Calculated properties

Al$_{2}$Cu$_{3}$, (001)-oriented film, about 10 Å thick ({103} on the underlying tetragonal axes), with Sn for the outermost Al by DFT (PBEsol) → work function Φ 4.43 eV
lead(IV) fluoride (PbF$_{4}$) (I4/mmm), freestanding sheet, 2 layers by HSE06@PBE → VBM depth below vacuum 12.13 eV
Ge$_{5}$S$_{4}$Se$_{4}$Sn$_{3}$ (Pm) by PBE0@PBE → calculated electronic band gap 1.83 eV
CdH$_{2}$O$_{2}$, $\mathrm{P_{O}}$ in a sheet, 12.5% P by RPBE (remark: doubtful) → work function Φ 2.96 eV
In2Ga3As5 (Cm), (010) surface, 4.1 Å film by DFT (r2SCAN) → mean nearest-neighbour distance 2.439 angstrom, geometric slab thickness excluding atomic radii 2.917 angstrom, shortest interatomic distance 2.392 angstrom
(10$\bar{1}$0) 1T-nickel ditelluride surface, 16.6 Å film by r2SCAN+rVV10 → work function Φ 4.94 eV; vs measured: NiTe2 (P-3m1): work function 4.5 eV (single crystal, (0001) face, 300 K, low-energy cutoff in two-photon photoemission)
(11$\bar{2}$0) ordered Mg$_{0.5}$Cd$_{0.5}$Se surface (R3m), 6.5 Å film by DFT (r2SCAN) → surface energy 0.48 J/m2
(0001) Mg$_{3}$Sn surface (P6$_{3}$/mmc), 12.8 Å film by DFT (PBE) → density of states within about 0.2 eV of the Fermi energy 0.406 states/eV per atom
(100) ordered Ga$_{0.2}$Al$_{0.8}$As surface (Imm2), 8.1 Å film by RPBE → VBM depth below vacuum 5.12 eV
zirconium trialuminide (ZrAl$_{3}$) (C2/m), $\mathrm{In_{Al}}$ (site 2 of 3), 1 in 24 by DFT (r2SCAN) → density of states within about 0.4 eV of the Fermi energy 0.243 states/eV per atom
HfSSe (P$\bar{6}$m2), $\mathrm{As_{Se}}$, 1 in 8 by r2SCAN+rVV10 (remark: doubtful: it includes the strain energy of another functional's geometry) → substitutional energy 2.11 eV
Al$_{5}$GaN$_{6}$ (P31m) by DFT (PBE) → unit-cell parameter a 5.442 angstrom, lattice parameter c 5.061 angstrom, density 3.693 g/cm^3, mean nearest-neighbour distance 1.907 angstrom, shortest interatomic distance 1.894 angstrom
HfSTe, freestanding sheet by rSCAN → CBM depth below vacuum 4.69 eV
HfO$_{8}$Ti$_{2}$Zr (P1) by LAK (remark: doubtful: it includes the strain energy of another functional's geometry) → formation energy -3.63 eV/atom
S$_{3}$SeVW (P3m1), $\mathrm{Te_{Se}}$, 1 in 4 by PBE+D3(BJ) → unit-cell parameter a 3.186 angstrom, lattice parameter c 12.25 angstrom, mean dopant-site bond length (CN = 3) 2.674 angstrom, atomic volume change ΔΩ/Ω$_{0}$ 1.715 %
Ag$_{3}$CuSn$_{2}$ (Immm) by PET-OMat-S (machine-learned potential) → lowest optical-branch frequency at the BZ center (negative for an imaginary mode) 55.34 1/cm